First-principles data

Within hybrid DFT (HSE06), Ga3NAs2 (I-4m2) is found to have a calculated direct gap E_g,dir of 0.269 eV.

ordered Cs1.5K1.5Bi (P3m1) (cell parameters taken from Cs3Rb3Bi2) was studied in hybrid DFT (HSE06), where its calculated direct gap E_g,dir equals 0.400 eV.

indium oxide (In2O3) (Cmc21) was studied in evGW0@r²SCAN, where its calculated direct gap E_g,dir equals 2.927 eV. In experiments on In2O3 (cubic, Ia-3), the band gap is 2.8 eV.

Within DFT (r2SCAN), Sc2TaNbO8 (Pnc2) (+1.2% biaxial strain in the (001) plane) is found to have a calculated direct gap E_g,dir of 3.418 eV.

ordered Hf0.5Zr0.5OSe (Pmm2) (at 4 GPa) was studied in HSE06@PBE, where its calculated direct gap E_g,dir equals 1.833 eV.

Within sX-LDA, C15H26O3S (P1) (at 1 GPa) (remark: doubtful: the cell may not be fully relaxed) is found to have a calculated direct gap E_g,dir of 5.529 eV.

Within hybrid DFT (HSE06), calcium cadmium niobium oxide (CaCdNb4O12) (C2/m) (-0.5% strain applied along the [010] axis) is found to have a calculated direct gap E_g,dir of 4.912 eV, a strain energy of 0.216 meV atom⁻¹ and a σ (uniaxial, tension positive) of -0.949 GPa.

InSb3S2Se2Te2 (Cm) (on the lattice of BiSb3S2Se2Te2) was studied in r²SCAN+D3(BJ), where its calculated direct gap E_g,dir equals 0.426 eV.

copper bismuth oxide (CuBi3O6) (P2/m) was studied in mBJ, where its calculated direct gap E_g,dir equals 1.209 eV.

Within r²SCANh, C2N4O4Se3 (C2/c) is found to have a calculated direct gap E_g,dir of 1.843 eV.

Within BEEF-vdW, C34H42N6NiS4 (P-1) (remark: doubtful: the cell isn't fully relaxed) is found to have a calculated direct gap E_g,dir of 0.318 eV.

ordered Mg0.25Cd0.25Hg0.5S (Pmm2) (cell parameters taken from MgCdHg2Se4) was studied in r²SCAN+D3(BJ), where its calculated direct gap E_g,dir equals 0.798 eV.

C7H6FN3O4S2 (P1) (biaxially strained by +2.4% in the (001) plane, cell otherwise fixed) was studied in optB88-vdW, where its calculated direct gap E_g,dir equals 3.626 eV.

Within B1WC, InAl5AsSb5 (P3m1) is found to have a calculated direct gap E_g,dir of 1.325 eV.

Within hybrid DFT (HSE06), AgCd2GaS4 (Pmn21) (-3.6% uniaxial strain along [001], other dimensions held) is found to have a calculated direct gap E_g,dir of 2.407 eV. When unstrained AgCd2GaS4 (orthorhombic, Pmn21) is measured, the optical gap is 2.15 eV (300 K).

Within DFT-PBEsol, Cd2Al2SiGeO8F2 (C2) (-0.8% uniaxial strain along [010]) is found to have a calculated direct gap E_g,dir of 2.685 eV.

C7H13Cl2N (P212121) (at 2 GPa) was studied in PBEsol+D3, where its calculated direct gap E_g,dir equals 5.043 eV.

lithium thallium gallium selenide (Li2TlGaSe4) (I-42m) (sheared by +4.5% between the [001] and [110] axes) was studied in r²SCAN0, where its calculated direct gap E_g,dir equals 2.347 eV.

Within M05, scheelite-type SrWO4 (sheared by +4.5% between the [001] and [100] axes) is found to have a calculated direct gap E_g,dir of 7.164 eV.

Tl2NbO3F (I4mm) (-1.5% strain applied along the [100] axis) was studied in hybrid DFT (HSE06), where its calculated direct gap E_g,dir equals 3.655 eV.

Within HSE06+D3, N (Cmcm) (at 3 GPa) is found to have a calculated direct gap E_g,dir of 8.929 eV and a m_h* (harmonic average over directions) of 3.423 mₑ. In experiments on N2 (Pa-3), the optical gap is 8.5 eV (film, 6 K, VUV absorption).

Within r²SCAN+D3(BJ), Cu3TeSe3Br (R3m) is found to have a calculated direct gap E_g,dir of 0.860 eV.

Within PBEsol0, La3CuO6 (P2/m) is found to have a calculated direct gap E_g,dir of 3.239 eV.

C8H10 (P21/c) was studied in DSH, where its calculated direct gap E_g,dir equals 7.134 eV.